DFT results

We ran PBE+U on Rb$_4$NiCo$_2$O$_6$ (P-1) and found that its lattice parameter a is 5.777 Å, its cell length b is 5.787 Å and its cell parameter along the c axis is 8.077 Å.
We ran DFT (r2SCAN) on D019 V3Sn (P63/mmc) (-1% biaxial strain in the (0001) plane) and found that its lattice parameter a is 5.563 Å, its cell parameter along the c axis is 4.538 Å, its ρ$_{calc}$ is 7.414 g cm⁻³, its avg. NN distance r$_{NN}$ is 2.583 Å, its minimum first-shell distance around Sn is 2.786 Å and its largest Sn–ligand distance in the first coordination shell is 2.871 Å. Measurements on unstrained V3Sn (P63/mmc) find a = 5.694, c = 4.555 Å (diffraction).